Within HSE, a two-dimensional (2D) nanosheet of ordered W0.4Mo0.6S1.8Se0.2 (remark: doubtful) is found to have an electron affinity of 3.9 eV.
A two-dimensional (2D) nanosheet of Se4 Te2 Zr3 was studied in HISS, where its electron affinity equals 4.9 eV.
Within vdW-DF-cx, a monoclinic Ag1 Ca1 La1 Te3(010) slab (P21/m, monoclinic) (6.5 Å thin film) is found to have an electron affinity of 3.8 eV.
Within HSE, a cubic Li1 Pb1 Rh1 Zr1(110) slab (F-43m, cubic) (11.5 Å thin film) is found to have an electron affinity of 3.0 eV.
Within GGA-PBEsol, the (11-20) surface of hexagonal LaSeF (lanthanum fluoride selenide) (P63/mmc, hexagonal) (4.2 Å thin film) is found to have an electron affinity of 4.0 eV.
Within TASK, a hexagonal C3 Ca3 Se1(11-20) slab (P-6m2, hexagonal) (6.1 Å thin film) is found to have an electron affinity of 1.2 eV.
an orthorhombic Mg2 O3 Zn1(010) slab (Ama2, orthorhombic) (4.0 Å thin film) was studied in r²SCAN, where its electron affinity equals 3.1 eV.
a tetragonal Cl1 Hg1 Tl1(100) slab (P4/nmm, tetragonal) (8.7 Å thin film) was studied in WC, where its electron affinity equals 3.7 eV.
Within r2SCAN+D3(BJ), a sheet of TiP2S6 (R3) (2 layers) is found to have an electron affinity of 5.1 eV.
The (101) surface of NiAlNO (P4/nmm) (6.3 Å film) was studied in GGA-PBEsol, where its electron affinity equals 4.3 eV.
Within r2SCAN+rVV10, a two-dimensional (2D) nanosheet of trigonal GeS (germanium monosulfide) (P3m1, trigonal) (5-layer-thick film) (remark: doubtful: the smearing may have much effect on the result) is found to have an electron affinity of 6.3 eV. In the lab, GeS (Pnma) shows an electron affinity of 4.11 eV (photoemission ionisation energy minus band gap).
The (001) surface of monoclinic SrSeO4 (strontium selenate) (P21/c, monoclinic) (10.4 Å thin film) was studied in HSE12s, where its electron affinity equals 2.8 eV.